Crystal, Space group, System, Functional, Remark, Result, measured
AlB3N4, #44, -, PET-OMat-S+D3(BJ) (machine-learned potential), -, average volume per atom 10.6 Å³/atom, -
ordered Ag2Sb0.5As0.5, #99, -, DFT-r2SCAN, -, electronic density of states near the Fermi level (within about 0.2 eV) 0.411 states/eV per atom, -
TaSi5Ge6, #5, -, GFN1-xTB (tight binding), without LO-TO splitting, highest optical phonon frequency at Γ 330 1/cm, -
rocksalt stannous selenide, -, -, DFT-PBE, -, polycrystalline shear modulus in the Voigt-Reuss-Hill approximation 29.78 GPa; polycrystalline Young's modulus (Hill) 74.25 GPa; single-crystal elastic constant C11 125.0 GPa; single-crystal elastic constant C12 10.69 GPa; single-crystal elastic constant C44 18.64 GPa; VRH Poisson's ratio 0.246, "SnSe (Pnma): Young's modulus = 26.4 GPa (ultrasonic pulse echo); SnSe (α, Pnma): shear modulus = 16 GPa, Poisson's ratio = 0.22"
Cu6AsPO8, #195, -, DFT (LDA), doubtful: it includes the strain energy of another functional's geometry, ΔEf -1.00 eV per atom, -
YSi2, P6/mmm, -, DFT-PBE, without LO-TO splitting, highest optical phonon frequency at Γ 396 1/cm, -
LaYNb2O8, #5, strained +1.12% in shear between [001] and [010], DFT-PBE, -, average distance from each atom to its closest neighbor 1.970 angstrom; smallest first-neighbour distance of niobium 1.858 angstrom; longest Nb bond length in the first coordination shell 1.912 angstrom, -
zincblende gallium(III) antimonide, -, "under uniaxial strain of +3% in the [001] direction, other dimensions fixed", DFT-PBEsol, -, theoretical band gap Eg 0.00 eV, "unstrained GaSb (zinc blende, F-43m): band gap = 0.72 eV (300 K, optical absorption)"
wurtzite InN, P63mc, at 1.5 GPa, DFT-PBEsol, -, volume change -1.065 %, -
ordered GaAs0.2Sb0.8, #160, -, PET-MAD-S 1.6 (machine-learned potential), -, single-crystal elastic constant C44 28.65 GPa, -
SrPbTi2O6, #123, "33% unlike-species pairs, P4/mmm ordering", DFT-PBE, -, average volume per atom 12.4 Å³/atom, -
Ga2AsBi, #115, "-2.25% equibiaxial strain in (110), other strain components zero", SevenNet-0 (machine-learned potential), -, strain energy Es 8.614 meV per atom; average in-plane stress (σxx + σyy)/2 (tensile > 0) -2.291 GPa, -
GaSc2BN4, #6, -, DFT-PBEsol, -, average volume per atom 10.3 Å³/atom, -
GeSiN2O, Cm, -, DFT-PBE, -, lattice parameter a 10.27 angstrom; lattice parameter b 3.006 angstrom; c-axis lattice parameter 4.822 angstrom; ρ 3.637 g cm⁻³; average distance from each atom to its closest neighbor 1.712 angstrom; angle between the a and c axes of the conventional cell 117.4 deg, -
PbGeSSe, #31, -, GLLB-SC, -, theoretical lowest direct bandgap 0.854 eV, -
γ′-TaCo3, -, -, PET-OMat-S (machine-learned potential), without LO-TO splitting, highest optical phonon frequency at Γ 245 1/cm, -
Ca2GdCo6Zn9, #191, -, PBE+U, -, ΔEf -0.17 eV per atom, -
ScNbGa2, #47, -, DFT (LDA), -, average volume per atom 16.4 Å³/atom, -
Ca2SnZrO6, #225, same cell size and shape as Pb2SnZrO6, HSE06@PBE, -, theoretical lowest direct bandgap 5.126 eV, -
AgSe, #225, -, DFT-PBEsol, -, ρ 7.870 g cm⁻³; average distance from each atom to its closest neighbor 2.701 angstrom; lattice parameter a 5.403 angstrom; mean Se-site bond distance (CN = 3) 2.701 angstrom, -
AlBNP, #156, -, PET-MAD-S 1.6+D3(BJ) (machine-learned potential), -, bulk modulus B0 164 GPa, -
rock-salt PbTe, Fm-3m, +0.8% biaxial strain in the (111) plane, DFT (LDA), -, strain energy Es 0.815 meV per atom; average in-plane stress (σxx + σyy)/2 (tensile > 0) 0.516 GPa, -
Ruddlesden–Popper Ca3Mn2O7, #36, -1.5% [001] uniaxial strain, DFT-r2SCAN, doubtful, directionally averaged hole effective mass (harmonic mean) 2.570 m_e, -
Pd, Fm-3m, -, DFT (LDA), -, average volume per atom 14.2 Å³/atom, volume = 14.75 Å³/atom (diffraction)
CaCoHg, #26, -, DFT-PBE, -, net magnetization 0.00 μ_B/atom, -
HfSSe, -, "freestanding sheet, strained +1% along both in-plane axes", DFT (LDA), -, softest optical mode frequency at q = 0 (negative if unstable) 108.4 1/cm, -
dibismuth tritelluride, #166, under biaxial strain of -1% in the (0001) plane, PBE+D3(BJ), -, me* 0.09 m_e, "unstrained Bi2Te3 (tetradymite, R-3m): electron mass = 0.58 m_e (density-of-states)"
Ba2BiTaO6, #148, under biaxial strain of +1.5% in the (10-10) plane, CHGNet 0.3.0 (machine-learned potential), -, average volume per atom 16.4 Å³/atom, -
Ga4P2AsSb, Pm, -, PET-OMat-S+D3(BJ) (machine-learned potential), -, bulk modulus B0 66 GPa, -
Cu2OS, #187, external pressure of 10 GPa, PET-OMat-S (machine-learned potential), -, average volume per atom 11.2 Å³/atom, -
BaSrZr2O6, #123, external pressure of 6 GPa, rigid-ion Morse (force field), -, average volume per atom 14.1 Å³/atom, -
rhombohedral bismuth iron oxide, #161, -, LAK, -, theoretical band gap Eg 2.16 eV, -